Calculated properties

Crystal, Symmetry, System, Theory, Remark, Result, experiment
Ir3CuAl4, "P2/m, #10", -, HSE06, -, DOS within ~0.2 eV of EF 0.261 states/eV per atom, -
LaFeSi, "P4/nmm, #129", biaxially strained by -1.5% in the (100) plane, r2SCAN+SOC, -, DOS within ~0.2 eV of EF 0.903 states/eV per atom; strain energy Es 3.354 meV atom⁻¹; average in-plane stress (σxx + σyy)/2 (tensile > 0) -1.881 GPa, -
BaSrLuFeO6, F-43m, -, PBEsol, -, D_calc 7.141 g cm⁻³; average nearest-neighbor distance ⟨dNN⟩ 2.081 Å; length of lattice vector a 8.006 Å; average of the 6 shortest interatomic distances from the Lu site 2.147 Å, -
Pb4S3Te, "C2/m, #12", uniaxial strain ε = -0.75% along [100], r2SCAN, -, cell volume per atom 28.5 Å^3/atom, -
USiS, "P4/nmm, #129", biaxially strained by +2.4% in the (001) plane, PBEsol, -, length of lattice vector a 3.800 Å; length of lattice vector c 7.753 Å; D_calc 8.844 g cm⁻³; average nearest-neighbor distance ⟨dNN⟩ 2.706 Å; shortest S–X distance (X in the first shell) 2.716 Å; maximum distance from S to its first-shell neighbors 2.732 Å, "unstrained USiS (P4/nmm): a = 3.767, c = 8.285 Å (diffraction); unstrained USiS (tetragonal, P4/nmm): density = 8.42 g/cm³ (calculated from X-ray cell)"
Rb2Na2Cu2SbP, "Pm, #6", -, r2SCAN, -, ΔHf -0.40 eV per atom, -
TiZr2C2, "Immm, #71", "+3% biaxial strain in (001), no Poisson relaxation", r2SCAN, -, DOS within ~0.2 eV of EF 0.515 states/eV per atom; strain energy Es 34.16 meV atom⁻¹; average in-plane stress (σxx + σyy)/2 (tensile > 0) 11.80 GPa, -
Ru8Co, I4/mmm, -, r2SCAN, -, cell volume per atom 13.9 Å^3/atom, -
BaAg2GeSSe3, "P1, #1", -, HSE06, -, length of lattice vector a 6.488 Å; b-axis lattice constant 6.547 Å; length of lattice vector c 6.549 Å; D_calc 5.453 g cm⁻³; average nearest-neighbor distance ⟨dNN⟩ 2.495 Å, -
C26H28N4O2, "P2_1/c, #14", -, non-SCC DFTB+LJ (tight binding), -, theoretical minimum direct band gap 1.959 eV, -
Sr4PbSe5, "I4/mmm, #139", -, TASK, -, hole effective mass mh* harmonically averaged over directions 0.280 m_0, -
Hf4MnRh3, "P4/mmm, #123", -, r2SCAN+rVV10+SOC, -, DOS within ~0.2 eV of EF 0.580 states/eV per atom, -
InNi5, "P-62m, #189", -, MS-PBEl, doubtful: it includes the strain energy of another functional's geometry, ΔHf 0.03 eV per atom, -
MgScSi6, "P4/mmm, #123", at the lattice parameters of MgScGa6, SOGGA11, -, DOS within ~0.2 eV of EF 0.377 states/eV per atom, -
KNiO6I, "P312, #149", -, PBEsol+DMFT, -, long-time d-shell moment in the paramagnet (maximum over sites) 0.000 Bohr magnetons; maximum instantaneous local moment of a d shell 1.181 Bohr magnetons, -
Hg6TeS3Se2, -, "2D form, in-plane strain: +0.8%, biaxial", PBEsol, -, strain energy Es 0.419 meV atom⁻¹; average in-plane stress (tensile positive) 0.342 N/m, -